First-principles data

Within HSE06+D3, alpha-N [Pa-3] (at 0.5 GPa) (remark: doubtful: the pseudopotential, basis or grid may have caused an error) is found to have a computed smallest direct gap of 9.472 eV and a hole mass (harmonic mean over directions) of 8.204 m_e. Experiment gives N2 (Pa-3) an optical gap of 8.5 eV (film, 6 K, VUV absorption). Within HSE06 hybrid DFT, GaAlPAs [P3m1] (+3% (0001) biaxial strain, out-of-plane dimension fixed) is found to have a computed smallest direct gap of 1.586 eV and a hole mass (harmonic mean over directions) of 0.235 m_e. Within HSE06+D3, Ti3PtS8 [R-3m] is found to have a computed smallest direct gap of 0.796 eV. C3H5As3O8 [Cmc21] was studied in GW (G0W0 from r2SCAN), where its computed smallest direct gap equals 4.490 eV. Within rev-vdW-DF2, HgB2C8N8 [P-3m1] is found to have a computed smallest direct gap of 4.437 eV. BaCu2O2 [I4_1/amd] (at the lattice parameters of SrCu2O2) was studied in GW (G0W0 from r2SCAN), where its computed smallest direct gap equals 1.886 eV. NaCdI3 [R-3] (biaxially strained by +2% in the (0001) plane) was studied in r2SCAN meta-GGA, where its computed smallest direct gap equals 2.813 eV. Within HISS, 1T-Lu2CCl2 is found to have a computed smallest direct gap of 2.230 eV and a hole mass (harmonic mean over directions) of 0.946 m_e. CaO [Pm-3m] was studied in HSE06 hybrid DFT, where its computed smallest direct gap equals 4.845 eV and its hole mass (harmonic mean over directions) equals 0.726 m_e. Experiment gives CaO (NaCl type, Fm-3m) a smallest direct gap of 6.88 eV (single crystal, 2 K, direct gap at X point). Sn3MgO4 [Amm2] was studied in DFT-LDA, where its computed smallest direct gap equals 1.967 eV. Within SCAN0, Pb3P2Se6 [P-3] (+2% axial strain along [1-100] at fixed cross-section) is found to have a computed smallest direct gap of 2.648 eV. Within HSE06 hybrid DFT, Fr2NiF6 [Fm-3m] (biaxially strained by +1.5% in the (001) plane) is found to have a computed smallest direct gap of 4.585 eV. Sr4Bi3SbO14 [C2/m] was studied in HSE06 hybrid DFT, where its computed smallest direct gap equals 1.955 eV. Cd4Te3Se [P-43m] was studied in B3LYP, where its computed smallest direct gap equals 1.670 eV. HCdOF [Pmn21] was studied in QSGW, where its computed smallest direct gap equals 5.828 eV. Within HSE06 hybrid DFT, La2Zr2O7 pyrochlore (biaxially strained by +2% in the (001) plane) is found to have a computed smallest direct gap of 5.507 eV, a hole mass (harmonic mean over directions) of 0.799 m_e, an energy relative to the unstrained cell of 10.75 meV/atom and a mean in-plane stress, positive in tension of 5.920 GPa. WSI4 [P-1] was studied in HSE06+D3(BJ), where its computed smallest direct gap equals 1.276 eV, its hole mass (harmonic mean over directions) equals 1.025 m_e and its median energy of the optical transitions equals 2.906 eV. A sheet of InSiTe3 (-3% biaxial strain in its plane) was studied in HSEsol, where its computed smallest direct gap equals 1.453 eV. Within HSE12s, K3TaSe3Te [Cmc2_1] is found to have a computed smallest direct gap of 2.513 eV. Y4SiO8 [C2/m] (under an applied pressure of 6 GPa) was studied in DFT-LDA, where its computed smallest direct gap equals 3.645 eV. Within GGA-PBEsol, SrZrTeO6 [P312] (at 6 GPa) is found to have a computed smallest direct gap of 2.818 eV. ZnTl2CdF6 [P4/mmm] (at 3 GPa) was studied in HSE06 hybrid DFT, where its computed smallest direct gap equals 5.209 eV. Zn2HgTe3 [P1] was studied in r2SCANh, where its computed smallest direct gap equals 1.091 eV. Li2HPS4 [P1] was studied in r2SCAN+D3(BJ), where its computed smallest direct gap equals 2.979 eV.